Simulation summary

B1 BaS; vdW-DF-cx; volume 32 Å³ per atom [experiment: volume = 32.58 Å³/atom (diffraction)]
GaBaSi [#194]; r2SCAN+rVV10; volume 26 Å³ per atom
In2LaBa [#44]; DFT (r2SCAN); volume 33 Å³ per atom
MnCo3O4 [#65]; r2SCAN+U; volume 10 Å³ per atom
KLiZrF6 [F-43m]; DFT (r2SCAN); volume 15 Å³ per atom
Y2GeB2 [#65]; DFT (r2SCAN); volume 17 Å³ per atom
LaPSeS3 [I41cd]; r2SCAN+rVV10; volume 25 Å³ per atom
Be3Li2Si [#149]; DFT (r2SCAN); volume 13 Å³ per atom